Calculated properties

tetragonal AsAuO$_4$ [I$\bar{4}$] by LDA → electron effective mass m* 1.56 mₑ
Ti3CoIr2Al6 [Cmmm], at 15 GPa by r²SCAN → density of electronic states g(E) within roughly 0.4 eV on either side of the Fermi level 0.557 states/eV per atom
S2Se2WZr [P3m1], on the lattice of WVS2Se2 by r²SCAN → calculated energy gap 0.0 eV
cubic PtSiTi [F$\bar{4}$3m] by PET-OMat-S+D3(BJ) (machine-learned potential) → atomic volume 17 Å3/atom
MgGaBi [F-43m] by PET-OMat-S (machine-learned potential) → bulk elastic modulus 39 GPa
AgZnGa6 [P4/mmm] by PET-OMat-S (machine-learned potential) → formation energy 0.0 eV atom⁻¹
cubic LiRhSiTi [F$\bar{4}$3m] by r²SCAN → average κ$_L$ at room temperature 20.59 W/m-K, isotropic average of the lattice thermal conductivity tensor at room temperature in the absence of isotopic disorder 21.08 W/m-K
orthorhombic AsCoTe [Pmn2$_1$] by SG4 → density of electronic states g(E) within roughly 0.2 eV on either side of the Fermi level 0.320 states/eV per atom
TaAgCo2 [P4/mmm] by rSCAN (remark: doubtful: the average over energy may be far from the value at the Fermi level itself, and can even change the other way) → density of electronic states g(E) within roughly 0.2 eV on either side of the Fermi level 0.374 states/eV per atom
tetragonal ordered ZnS$_{0.75}$Se$_{0.25}$ [I4/mmm] by GGA-PBEsol → density of electronic states g(E) within roughly 0.2 eV on either side of the Fermi level 0.277 states/eV per atom
cubic HfIrRuTl [F$\bar{4}$3m] by r²SCAN → atomic volume 17 Å3/atom
monoclinic cesium bisulfide [P2$_1$/m] by HSE12 → lowest optical phonon frequency at Γ (imaginary shown as negative) 26.34 1/cm
rhombohedral Al$_5$As$_3$Ga$_2$P$_4$ [R3m] by PET-MAD-S 1.6 (machine-learned potential) → atomic volume 21 Å3/atom
Rb2Li2PtO4 [C2/m], on the lattice of K2Li2PtO4 by GGA-PBEsol → static dielectric constant 9
fluorite-type CoSi2 [Fm-3m], -2% uniaxial strain along [111] by GFN1-xTB (tight binding) → atomic volume 14 Å3/atom [experiment: unstrained CoSi2 (Fm-3m): volume 12.87 Å³/atom (diffraction)]
orthorhombic Au$_2$CuNiSn$_2$ [Immm] by PET-OMat-S (machine-learned potential) → atomic volume 18 Å3/atom
cubic BiHfRh [F$\bar{4}$3m] by LDA → atomic volume 21 Å3/atom
beta-Ga2Se3 [Cc] by LDA → atomic volume 24 Å3/atom [experiment: volume 24.56 Å³/atom (diffraction)]
Ca3PIBr2 [P4/mmm], on the lattice of Ca3AsIBr2 by GGA-PBEsol → calculated energy gap 1.3 eV
monoclinic AlAsBiP [Cc] by HSE06 → formation energy -0.2 eV atom⁻¹
trigonal BaO$_6$PbW [P312] by HSE06 → electron effective mass m* 0.50 mₑ
orthorhombic Br$_2$Li$_5$N [Immm], under 4 GPa pressure by MACE-MPA-0 (machine-learned potential) → atomic volume 15 Å3/atom
triclinic AlInS$_5$Te [P1] by LDA (remark: doubtful: it includes the strain energy of another functional's geometry) → formation energy -0.5 eV atom⁻¹
La3In2 [Immm], -2.4% biaxial strain in the (010) plane by HSEsol+SOC → calculated energy gap 0.0 eV